Computed values

crystal & symmetry & case & theory & remark & result & lab value \\
\hline
Ca3Cd2Cu2As4 & P-3m1 & on the lattice of Ca3Mg2Cu2As4 & DFT (PBEsol) & - & theoretical band gap Eg 0.2 eV & - \\
monoclinic Cd4PbTe2Se3 & Cm & - & PET-MAD-S 1.6+D3(BJ) (machine-learned potential) & - & formation energy per atom -0.6 eV atom⁻¹ & - \\
cubic HfMg6O8 & Fm-3m & - & HLE16 & - & mean clamped-ion dielectric constant 2.941; n_avg (long-wavelength limit, mean over directions) 1.715; refractive index difference ne − no 0.000 & - \\
tetragonal diindium pentatelluride (In2Te5) & I4/m & -4.5% equibiaxial strain in (001) & PET-OMAD-S (machine-learned potential) & - & mean atomic volume 31 Å3/atom & unstrained In2Te5 (C2/c): volume = 35.19 Å³/atom (diffraction) \\
In4NPAs2 & R3m & -1% uniaxial strain along [1-100] & DFT (PBEsol) & without LO-TO splitting & highest Γ-point phonon frequency 494 cm^-1 & - \\
tetragonal PdPt8 & I4/mmm & - & EAM (force field) & without LO-TO splitting & highest Γ-point phonon frequency 170 cm^-1 & - \\
monoclinic Ga4Co6VMn & C2/m & - & optB86b-vdW & - & total magnetic moment per atom 0.5 μB per atom & - \\
cubic GaAuLaCa & F-43m & - & PET-OMat-S (machine-learned potential) & without LO-TO splitting & highest Γ-point phonon frequency 164 cm^-1 & - \\